First-principles data

When the (0001) surface of beta-Si3N4 (P63/m) (7.3 Å film) is calculated with PBE+D3(BJ) (remark: doubtful: it includes the strain energy of another functional's geometry), the surface energy γ is 3.07 J/m². When Si3N4 (phase not stated) is measured, the mean surface energy is 1.8 J/m² (clean powder surface).
We ran GGA-PBEsol on the WC-type zirconium monosulfide (11-20) surface (film 8.6 angstroms in thickness) and found that its vacuum work function is 3.56 eV.
We ran GGA-PBEsol on a two-dimensional crystal of Bi3SbTe6 and found that its CBM depth below vacuum is 4.39 eV.
When monoclinic ordered In0.25Al0.75As0.75Sb0.25 (#8) is calculated with rSCAN (remark: doubtful: it includes the strain energy of another functional's geometry), the heat of formation is -0.47 eV per atom.
We ran GGA-PBEsol on the orthorhombic PtIrSi2 (100) surface (#31) (film 7.1 angstroms in thickness) and found that its average nearest-neighbor distance is 2.341 Å, its slab thickness between the outermost nuclei is 5.224 Å and its minimum distance between any two atoms is 2.300 Å.
When Sc2Co2SnSi (Fmm2) is calculated with GGA-PBEsol, the heat of formation is -0.34 eV per atom.
When a two-dimensional crystal of rhombohedral cadmium(II) chloride (#166) (N = 2 layers) is calculated with HSE06@PBE, the calculated lowest direct bandgap is 5.111 eV. As measured, bulk CdCl2 (R-3m) has a band gap of 6.4 eV (single crystal, near-normal-incidence reflectance).
We ran GGA-PBEsol on the point defect Nb_Hf in tetragonal Hf2ZrBa3O9 (#123) (1-in-4 replacement) (remark: doubtful) and found that its energy of substitution is 2.79 eV.
When the (11-20) surface of TaPbSe2 (P-6m2) (3.4 Å film) is calculated with PW91, the vacuum work function is 4.48 eV.
When the rhombohedral GaZnPtBa (11-20) surface (#160) (film 4.4 angstroms in thickness) is calculated with GGA-PBEsol, the average nearest-neighbor distance is 2.664 Å, the slab thickness between the outermost nuclei is 2.904 Å and the minimum distance between any two atoms is 2.462 Å.
When monoclinic ordered HfGe0.5Si1.5N4 (#6) is calculated with GGA-PBEsol, the atomic volume is 12.6 Å³ per atom.
We ran GGA-PBEsol on the trigonal AlIn2P3 (10-10) surface (#164) (film 6.5 angstroms in thickness) and found that its electronic density of states near the Fermi level (within about 0.2 eV) is 0.117 states/eV per atom.
When the point defect Hf_Ta (q = 0) in tetragonal TaHfC2 (#123) (32-atom simulation cell) is calculated with r²SCAN, the average nearest-neighbor outward relaxation at the defect site is 0.029 Å and the largest displacement of a host atom is 0.034 Å.
We ran r²SCAN+rVV10 on V substituting for Nb in NbMoSe2Te2 (P-6m2) (25% V) and found that its M_tot per cell is 2.615 μ_B and its maximum local spin moment is 1.586 μ_B.
We ran GGA-PBEsol on ZnSiS3 (Cc) and found that its modulus of rigidity (Hill average) is 25.06 GPa, its Young's modulus (Voigt–Reuss–Hill average) is 60.95 GPa, its Poisson's ratio (Voigt–Reuss–Hill average) is 0.216, its longitudinal acoustic velocity (polycrystalline average) is 4.721 km/s and its S-wave velocity of the polycrystalline material is 2.841 km/s.
We ran GGA-PBEsol on the orthorhombic Mo3TiCN (010) surface (#44) (film 8.5 angstroms in thickness) and found that its vacuum work function is 4.12 eV.
When the orthorhombic ordered W0.5Mo0.5 (010) surface (#65) (film 6.8 angstroms in thickness) is calculated with GGA-PBE, the surface energy γ is 3.11 J/m².
When orthorhombic PdPtSi2 (#26) is calculated with GGA-PBE, the cell parameter a is 3.550 Å, the b lattice parameter is 6.079 Å, the lattice parameter c is 5.636 Å, the volumetric mass density is 9.766 g/cm3, the average nearest-neighbor distance is 2.447 Å and the minimum distance between any two atoms is 2.427 Å.
We ran RPBE on the orthorhombic tungsten diphosphide (010) surface (#36) (film 16.8 angstroms in thickness) (remark: doubtful: it includes the strain energy of another functional's geometry) and found that its surface energy γ is 1.24 J/m².
We ran GGA-PBE on the (111) surface of L12 LaSn3 (Pm-3m) (5.6 Å film) (remark: doubtful) and found that its electronic density of states near the Fermi level (within about 0.2 eV) is 0.687 states/eV per atom.
We ran r²SCAN on the 2H-germanium (11-20) surface (H-terminated 8.0 Å slab) and found that its CBM depth below vacuum is 3.11 eV.
When the monoclinic Mo5W2 (100) surface (#12) (film 9.4 angstroms in thickness) is calculated with GGA-PBEsol, the vacuum work function is 4.15 eV.
When orthorhombic Ru2TaScSi2 (#31) is calculated with PET-OMat-S (machine-learned potential) (remark: without LO-TO splitting), the ω_max(Γ) is 407 cm⁻¹.
When a two-dimensional crystal of Td-tungsten telluride (N = 2 layers) is calculated with PBE+D3(BJ), the cleaving energy is 0.59 J/m².